First-principles data

When Zn4AlGaO7 (space group P63/mmc) (+3% biaxial strain in the (0001) plane) is calculated with PBEsol, the strain-induced change in total energy is 17.19 meV per atom and the average in-plane stress (tensile positive) is 8.199 GPa.
When C4H12F2CuN20 (space group P4nc) is calculated with HSE06+D3(BJ), the VRH shear modulus G is 15.89 GPa, the modulus of elasticity (Hill average) is 39.46 GPa, the elastic stiffness coefficient c11 is 63.72 GPa, the elastic stiffness coefficient c12 is 36.72 GPa, the elastic stiffness coefficient c13 is 12.01 GPa and the elastic stiffness coefficient c33 is 23.23 GPa.
When columbite-type SnO2 (+2.4% uniaxial strain parallel to [001]) is calculated with HSEsol, the calculated direct band gap is 2.921 eV and the median photon energy of the optical transitions is 10.64 eV. Measurements on SnO2 (Pbcn) find a band gap of 3.74 eV (film, optical transmission).
We ran PET-MAD-S 1.6 (machine-learned potential) on Ag4Sn (space group C2/m) (remark: doubtful) and found that its E_form is 0.03 eV atom⁻¹.
When Ta2W3Mo2 (space group R-3m) is calculated with r2SCAN, the density of states within about 0.2 eV of the Fermi energy is 0.388 states/eV per atom, the VRH shear modulus G is 119.9 GPa, the modulus of elasticity (Hill average) is 313.9 GPa, the elastic stiffness coefficient c11 is 432.1 GPa, the elastic stiffness coefficient c12 is 188.3 GPa and the elastic stiffness coefficient c13 is 211.4 GPa.
When Ta2MoRu8Ni (space group P3m1) is calculated with PET-OMat-S (machine-learned potential), the lowest zone-center optical phonon frequency (negative if imaginary) is -111.4 1/cm.
We ran r2SCAN on RhPd3Cu4 (space group I4/mmm) and found that its lowest zone-center optical phonon frequency (negative if imaginary) is 82.63 1/cm.
When ordered Sr0.25Ca0.75Po (space group Pm-3m) (+1.5% equibiaxial strain in (110)) is calculated with vdW-DF-cx, the calculated band gap E_g is 1.68 eV.
When C8H8O2Te2 (space group P-1) (-0.5% equibiaxial strain in (001)) is calculated with HSE06+D3, the lattice parameter a is 4.067 Å, the b-axis length is 5.898 Å, the c-axis length is 10.50 Å, the crystallographic density D_x is 2.646 g/cc, the average nearest-neighbor distance is 1.240 Å and the d_min(Te–first shell) is 2.066 Å.
We ran rVV10 on HfFeAl5 (space group P4/mmm) (-3.6% equibiaxial strain in (110)) (remark: doubtful: the average over energy may be far from the value at the Fermi level itself, and can even change the other way) and found that its density of states within about 0.2 eV of the Fermi energy is 0.377 states/eV per atom.
We ran LDA on CuCd2AlTe4 (space group I-42m) (remark: doubtful: it includes the strain energy of another functional's geometry) and found that its E_form is -0.32 eV atom⁻¹.
When Nb4MnCrB4 (space group P4/m) is calculated with HSE06, the E_form is -0.54 eV atom⁻¹.
When NiPbH6 (space group R-3m) is calculated with WC, the mean atomic volume is 8.7 Å³/atom.
We ran r2SCAN on Ga2Al3BAs6 (space group Cm) (+2.4% equibiaxial strain in (010)) and found that its direction-averaged hole mass m_h (harmonic mean) is 0.180 m_0, its strain-induced change in total energy is 13.59 meV per atom and its average in-plane stress (tensile positive) is 4.125 GPa.
When Ni4BGe (space group P4/mmm) (with the lattice vectors of Ni4BSi) is calculated with PBEsol, the incompressibility is 247 GPa.
We ran LDA on Sc4GeSe3 (space group Fmmm) and found that its density of states within about 0.4 eV of the Fermi energy is 0.434 states/eV per atom.
When ZrPt2S6 (space group C2/m) (-1% uniaxial strain parallel to [010]) is calculated with CAM-B3LYP, the calculated direct band gap is 4.775 eV.
We ran WC on CaInSn4 (space group Immm) (remark: doubtful: it includes the strain energy of another functional's geometry) and found that its E_form is -0.28 eV atom⁻¹.
When ScAu2Sn (space group R-3m) is calculated with r2SCAN, the density of states within about 0.4 eV of the Fermi energy is 0.348 states/eV per atom.
We ran LAK on Zr3TiO8 (space group P-43m) (remark: doubtful) and found that its electron effective mass m* is 3.00 m_0.
When Hf3TaS2Te5Se (space group Pm) (+3% equibiaxial strain in (010)) is calculated with rVV10, the mean atomic volume is 29.3 Å³/atom.
When Mn3Zn11 (space group Immm) (-2% equibiaxial strain in (001)) is calculated with PBEsol, the mean atomic volume is 13.5 Å³/atom.
We ran SCAN on CaNiSi2 (space group R-3m) (remark: doubtful: it includes the strain energy of another functional's geometry) and found that its total-energy difference E − E_Cmcm is 23.77 meV per atom.
We ran r2SCAN on CdAlH5 (space group Immm) and found that its E_form is 0.10 eV atom⁻¹.
When TiVCSi (space group P-3m1) is calculated with r2SCAN, the density of states within about 0.2 eV of the Fermi energy is 0.423 states/eV per atom.
When C10H34N4Li2O22P4 (space group P-1) is calculated with PBEsol (remark: doubtful), the direction-averaged hole mass m_h (harmonic mean) is 6.192 m_0.
We ran OFR2 on ordered Hf0.5Zr0.5B2 (space group P6/mmm) and found that its mean atomic volume is 10.0 Å³/atom.
We ran PBEsol on Zr2W3TiC6 (space group P4mm) (+2% equibiaxial strain in (100)) and found that its density of states within about 0.4 eV of the Fermi energy is 0.376 states/eV per atom, its strain-induced change in total energy is 14.39 meV per atom and its average in-plane stress (tensile positive) is 10.88 GPa.
We ran PBEsol on gamma''-NbNi3 (+0.75% equibiaxial strain in (001)) and found that its mean atomic volume is 12.0 Å³/atom. When unstrained NbNi3 (I4/mmm) is measured, the volume is 12.14 Å³/atom (diffraction).
We ran SevenNet-l3i5 (machine-learned potential) on Ag8Co (space group I4/mmm) (remark: not the ground state) and found that its E_form is 0.15 eV atom⁻¹.
When RhIn3 (space group Pnma) is calculated with r2SCAN, the E_form is -0.36 eV atom⁻¹.
When Ti3Nb2V2N7 (space group R3m) (at p = 5 GPa) is calculated with r2SCAN, the ΔV/V_0 is -1.551 %.